r2SCAN+U predicts that monoclinic Fe2P2O7 (P21/c) has a mean atomic volume of 11.1 Å³ per atom. Measurements on Fe2P2O7 (P21/c) find a volume of 10.37 Å³/atom (296 K, diffraction). r2SCAN+U predicts that CdCrO4 (Cmcm) has a mean atomic volume of 14.3 Å³ per atom. When it is measured, the volume is 14.29 Å³/atom (diffraction). r2SCAN+rVV10 predicts that rhombohedral AgK3Cs2As2 (R-3m) has a mean atomic volume of 34.4 Å³ per atom. r²SCAN predicts that rhombohedral Ta3Ac2Rb3O12 (R3m) has a mean atomic volume of 15.6 Å³ per atom. PBE predicts that Bi2Br3F3 (C2/m) has a mean atomic volume of 25.8 Å³ per atom. HSE06 predicts that Ca2BeWO6 (I4/m) has a mean atomic volume of 10.4 Å³ per atom. r²SCAN predicts that CeHgF6 (Pmn21) has a mean atomic volume of 13.1 Å³ per atom. r²SCAN predicts that trigonal Nb2BC (P-3m1) has a mean atomic volume of 11.6 Å³ per atom. r²SCAN predicts that cubic BiCaK (F-43m) has a mean atomic volume of 41.0 Å³ per atom. PBE predicts that ilmenite NaBiO3 (R-3) has a mean atomic volume of 15.1 Å³ per atom. In the lab, it shows a volume of 14.31 Å³/atom (diffraction). r²SCAN predicts that orthorhombic SnZnN2 (Pmc21) has a mean atomic volume of 13.5 Å³ per atom. r²SCAN gives orthorhombic Ga2HgZrLu (Cmmm) a mean atomic volume of 20.0 Å³ per atom. r2SCAN+U gives CsW2Cl7 (P42/mmc) a mean atomic volume of 26.6 Å³ per atom. r²SCAN gives orthorhombic Al5ZnFe2 (Pnnm) (non-spin-polarized) a mean atomic volume of 15.2 Å³ per atom. r²SCAN predicts that tetragonal LaSF (P4/nmm) has a mean atomic volume of 19.1 Å³ per atom. Experimentally, LaSF (P4/nmm) has a volume of 18.96 Å³/atom (diffraction). r²SCAN predicts that hexagonal Ga2Ru3Sr (P6/mmm) has a mean atomic volume of 17.8 Å³ per atom. PBE predicts that orthorhombic MoV4BC4 (Cmcm) (non-spin-polarized) has a mean atomic volume of 9.3 Å³ per atom. r²SCAN gives tetragonal FeMgGe (P4/nmm) (non-spin-polarized) a mean atomic volume of 15.4 Å³ per atom. HSEsol predicts that rhombohedral AgBr2 (R-3m) has a mean atomic volume of 35.3 Å³ per atom. PBE predicts that monoclinic Cr3CsSe3S2 (P21/m) has a mean atomic volume of 21.9 Å³ per atom. HSEsol predicts that rhombohedral ordered Cs0.75Rb0.25Br (R-3m) has a mean atomic volume of 37.4 Å³ per atom. r²SCAN predicts that orthorhombic MoBe4O3N2 (Pmn21) has a mean atomic volume of 7.9 Å³ per atom. r²SCAN gives orthorhombic HfCs2O3 (Cmcm) a mean atomic volume of 21.5 Å³ per atom. r2SCAN+U predicts that Fr2MnTeO6 (P-3m1) has a mean atomic volume of 19.6 Å³ per atom.